First-principles data

trigonal GeS7Sb4 (P-3m1) by r²SCAN+rVV10 and r²SCAN → mean optical dielectric constant 17.24
cubic C3Sc4 (I-43d) by r2SCAN → mean optical dielectric constant 16.21
cubic AlFeHfIr (F-43m) by r2SCAN → mean optical dielectric constant 28.81
tetragonal AlCu2InSe4 (I-4) by r2SCAN → mean optical dielectric constant 8.57
BiIn2SbO8 (Cmmm) by r2SCAN → mean optical dielectric constant 5.13
alpha-BaZn2As2 (Pnma) by r2SCAN → mean optical dielectric constant 12.49
Sr2InSbS5 (Cmc21) by r²SCAN+rVV10 and r²SCAN → mean optical dielectric constant 6.73
monoclinic S2SnSr (Cm) by r²SCAN+rVV10 and r²SCAN → mean optical dielectric constant 9.87
orthorhombic BaCa2Se4Zn (Cmcm) by r²SCAN+rVV10 and r²SCAN → mean optical dielectric constant 5.40
TiSi2-type Al2Ru by r2SCAN → mean optical dielectric constant 19.50
SnTe (Pnma) by r²SCAN+rVV10 and r²SCAN → mean optical dielectric constant 20.20; vs lab value: SnTe (Fm-3m): electronic permittivity 45
orthorhombic CaSnSr (Pnma) by r2SCAN → mean optical dielectric constant 13.09
orthorhombic CaO6PdPt2 (Cmmm) by r2SCAN → mean optical dielectric constant 8.98
orthorhombic KO4PZn (Pna21) by r2SCAN → mean optical dielectric constant 2.49
monoclinic ordered GeSe0.25S0.75 (Pm) by r²SCAN+rVV10 and r²SCAN → mean optical dielectric constant 12.35
tetragonal CsIn3 (I-4m2) by r2SCAN → mean optical dielectric constant 36.17
ScInSe2 (R-3m) by r²SCAN+rVV10 and r²SCAN → mean optical dielectric constant 10.81
orthorhombic AgAu2PS4 (I222) by r²SCAN+rVV10 and r²SCAN → mean optical dielectric constant 6.84
monoclinic HNaO (P21/m) by r²SCAN+rVV10 and r²SCAN → mean optical dielectric constant 2.29
rhombohedral Bi3InTe6 (R3m) by r²SCAN+rVV10 and r²SCAN → mean optical dielectric constant 22.35
orthorhombic Cu2Se2SiTe2Zn (Fmm2) by r2SCAN → mean optical dielectric constant 9.94
hexagonal CLiNaO3 (P-62m) by r2SCAN → mean optical dielectric constant 2.24
cubic CsLiMoO4 by r2SCAN → mean optical dielectric constant 2.46; vs lab value: electronic permittivity 2.47 (from refractive indices by prism coupling, on a single crystal)
monoclinic Hg2MgTe3 (Cc) by r²SCAN+rVV10 and r²SCAN → mean optical dielectric constant 9.27